intermetallic Fe2PtPd (No. 47), (110)-oriented surface, thickness t = 4.3 Å
functional: DFT (PBEsol)
electron work function: 4.99 eV

SnSiGe2 (No. 156)
functional: DFT-LDA
D(E) averaged from about 0.4 eV below to about 0.4 eV above EF: 0.075 states/eV per atom

zincblende GaP, selenium substitutional on phosphorus, 1 of 16 replaced
functional: PET-OMat-S (machine-learned potential)
energy of substitution: 0.02 eV

Fe2GeSi (No. 4), (100)-oriented surface, thickness t = 9.1 Å
functional: PET-OMat-S (machine-learned potential)
E_surf: 1.52 J m⁻²

Mo2S3Se (No. 156)
functional: PBEsol0
computed widest DOS gap near the Fermi level EF: 1.939 eV
computed energy of the lowest unoccupied state relative to the highest occupied state: 1.939 eV
experiment: Mo2S3Se (alloy, P63/mmc): optical gap 1.79 eV (1 layer, photoluminescence)

titanium zirconium oxide TiZrO4 (No. 65)
functional: SevenNet-0 (machine-learned potential)
average volume per atom: 12.0 Å3/atom

Zr5C2N3 (No. 166), hafnium substitutional on zirconium (next to 6 N), 20% Hf substitution
functional: DFT (PBEsol)
D(E) averaged from about 0.4 eV below to about 0.4 eV above EF: 0.249 states/eV per atom

intermetallic AuPb2Sn2 (No. 41), (100)-oriented surface, thickness t = 10.4 Å
functional: DFT (PBEsol)
electron work function: 3.95 eV

GeSc2S4 (No. 119), (100)-oriented surface, thickness t = 5.2 Å
functional: DFT-LDA
conduction band minimum below the vacuum level: 4.27 eV

Zn4S3Se (No. 156), neutral zinc vacancy (site 4 of 4), 32-atom simulation cell, with respect to the elemental phases
functional: PET-OMat-S (machine-learned potential)
defect formation enthalpy ΔHf: 3.81 eV

hafnium titanium silicide HfTiSi4 (No. 38), (010)-oriented surface, thickness t = 7.2 Å
functional: vdW-DF-C09
D(E) averaged from about 0.2 eV below to about 0.2 eV above EF: 0.643 states/eV per atom

ScInN2 (R-3m), under +1.6% of biaxial strain in the (0001) plane ({111} on the underlying cubic axes)
functional: PBE0
computed widest DOS gap near the Fermi level EF: 3.931 eV
computed energy of the lowest unoccupied state relative to the highest occupied state: 3.931 eV

copper oxide CuO (No. 131), (101)-oriented surface, thickness t = 7.7 Å
functional: DFT (PBEsol)
remark: doubtful: it includes the strain energy of another functional's geometry
E_surf: 0.81 J m⁻²

magnesium zinc sulfide MgZn2S3 (No. 156), neutral sulfur vacancy (site 1 of 6), calculated in a cell of 36 atoms
functional: DFT (PBEsol)
mean radial shift ⟨Δr⟩ of the defect's first neighbours (negative if inward): -0.213 Å
maximum displacement of a host atom from its unrelaxed position: 0.486 Å

intermetallic NaSn3 (No. 221)
functional: revTPSS
average volume per atom: 25.7 Å3/atom

Sn2Si2S4Te3Se, sheet
functional: vdW-DF-C09
remark: doubtful: it includes the strain energy of another functional's geometry
alloy formation energy referenced to the corresponding SnSiS2Se2 and SnSiS2Te2 sheets: -2.897 meV/atom